germanium carbide in P4$_{2}$/mnm, no. 136 | HSE06 | theoretical lowest direct band-gap energy E$_{dir}$ 3.220 eV
Mg$_{6}$GeO$_{8}$ in Fm$\bar{3}$m, no. 225, at a pressure of 6 GPa | evGW0@r2SCAN | theoretical lowest direct band-gap energy E$_{dir}$ 7.764 eV
FrNa$_{2}$AsO$_{4}$ in I$\bar{4}$2m, no. 121 | HSE06 | theoretical lowest direct band-gap energy E$_{dir}$ 4.755 eV
Ag2GaAlS4 in I-4 | PBEsol0 | theoretical lowest direct band-gap energy E$_{dir}$ 3.286 eV
fluorine in Fmmm, no. 69, at a pressure of 2 GPa | r2SCAN+D3(BJ) (remark: doubtful: two programs disagree under rVV10) | theoretical lowest direct band-gap energy E$_{dir}$ 3.041 eV
Ga4PAs3 in Pm | optPBE-vdW | theoretical lowest direct band-gap energy E$_{dir}$ 0.295 eV [experiment: Ga4PAs3 (alloy, F-43m): band gap 1.72 eV (film, photoluminescence)]
ordered Sn$_{0.1}$Ge$_{0.3}$Si$_{0.6}$ in I$\bar{4}$m2, no. 119, -3% uniaxial strain parallel to [110] | PBE0 | theoretical lowest direct band-gap energy E$_{dir}$ 1.429 eV | total energy per atom referenced to zero strain 7.046 meV/atom | uniaxial stress (tension positive) -3.319 GPa
alpha-lithium magnesium nitride in F$\bar{4}$3m, no. 216 | PBE0@PBE | theoretical lowest direct band-gap energy E$_{dir}$ 4.232 eV [experiment: LiMgN (alloy, Fm-3m): band gap 3.3 eV]
GeAsSe in Pnna, no. 52, under biaxial strain of -3% in the (001) plane | DD-PBE0 | theoretical lowest direct band-gap energy E$_{dir}$ 2.432 eV
Ag2ZnSiO4 in Pc, +1% uniaxial strain along [001], other dimensions held | r2SCAN | theoretical lowest direct band-gap energy E$_{dir}$ 1.142 eV
palladium selenite in P2$_{1}$/m, no. 11 | HSE06 | theoretical lowest direct band-gap energy E$_{dir}$ 3.205 eV
calcium indate in Fd$\bar{3}$m, no. 227 | DD-r2SCANH+SOC | theoretical lowest direct band-gap energy E$_{dir}$ 4.762 eV [experiment: CaIn2O4 (orthorhombic, Pnma): band gap 3.88 eV (powder, diffuse reflectance)]
spinel hafnium(IV) nitride | GW (G0W0 from r2SCAN) | theoretical lowest direct band-gap energy E$_{dir}$ 1.878 eV [experiment: Hf3N4 (cubic Th3P4 type, I-43d): band gap 1.8 eV (nearly direct; spectroscopy combined with theory, soft X-ray spectroscopy)]
CsSrH$_{2}$F in P4/mmm, no. 123 | HSE06 | theoretical lowest direct band-gap energy E$_{dir}$ 3.773 eV
Mg$_{6}$S$_{5}$Se in C2/m, no. 12 | HSE06 | theoretical lowest direct band-gap energy E$_{dir}$ 3.623 eV
MgZn3S4 in P-4m2, on the lattice of CdZn3S4 | N12-SX | theoretical lowest direct band-gap energy E$_{dir}$ 3.634 eV [experiment: Zn0.75Mg0.25S (alloy, P63mc): band gap 3.95 eV (film, 300 K, optical transmission)]
MgCd$_{4}$Se$_{2}$Te$_{3}$ in I$\bar{4}$m2, no. 119 | PBEsol | theoretical lowest direct band-gap energy E$_{dir}$ 0.710 eV
Cs$_{4}$Na$_{2}$Li$_{2}$TeSe$_{3}$ in Fmm2, no. 42, at a pressure of 1.5 GPa | HSE06 | theoretical lowest direct band-gap energy E$_{dir}$ 3.392 eV
LiAgAl$_{2}$Se$_{4}$ in I$\bar{4}$2m, no. 121, [110], [001] shear strain component = +3.6% | HSE06 | theoretical lowest direct band-gap energy E$_{dir}$ 2.593 eV
Ba$_{2}$LuAsO$_{6}$ in Fm$\bar{3}$m, no. 225 | HSE06 | theoretical lowest direct band-gap energy E$_{dir}$ 4.984 eV
SrGeSeO$_{6}$ in P312, no. 149 | DD-r2SCANH | theoretical lowest direct band-gap energy E$_{dir}$ 6.518 eV
lead(IV) sulfide in Pnnm, no. 58 | HSE06 | theoretical lowest direct band-gap energy E$_{dir}$ 1.609 eV
Sr$_{4}$Au$_{2}$AsP in P2/m, no. 10 | PBEsol+D3 | theoretical lowest direct band-gap energy E$_{dir}$ 0.343 eV
WMoS$_{3}$Se in P3m1, no. 156, at a pressure of 4 GPa | rev-vdW-DF2 | theoretical lowest direct band-gap energy E$_{dir}$ 1.217 eV
CsMg$_{4}$PAs$_{2}$ in P4/mmm, no. 123, under biaxial strain of -1% in the (100) plane | HSE06 | theoretical lowest direct band-gap energy E$_{dir}$ 1.933 eV | total energy per atom referenced to zero strain 1.179 meV/atom | mean in-plane stress σ$_{∥}$ (positive = tensile) -0.729 GPa
CuGaCl4 in I-4, +2% biaxial strain in the (001) plane, other dimensions held | DD-r2SCANH | theoretical lowest direct band-gap energy E$_{dir}$ 5.691 eV
BaVPO$_{6}$ in P312, no. 149 | HSE06 | theoretical lowest direct band-gap energy E$_{dir}$ 2.937 eV
CuHg2InTe4 in I-42m | HSE06 | theoretical lowest direct band-gap energy E$_{dir}$ 0.421 eV
Ag$_{2}$In$_{2}$SeS$_{3}$ in C2, no. 5, under biaxial strain of +1% in the (001) plane | GW (G0W0 from PBE) | theoretical lowest direct band-gap energy E$_{dir}$ 0.988 eV
LiAgIn$_{2}$S$_{4}$ in I$\bar{4}$, no. 82 | DD-r2SCANH | theoretical lowest direct band-gap energy E$_{dir}$ 2.895 eV
molybdenum dinitride in P6$_{3}$/mmc, no. 194, at a pressure of 20 GPa | HSE06 | theoretical lowest direct band-gap energy E$_{dir}$ 1.800 eV
scandium oxybromide in Imma, no. 74 | rVV10 | theoretical lowest direct band-gap energy E$_{dir}$ 3.434 eV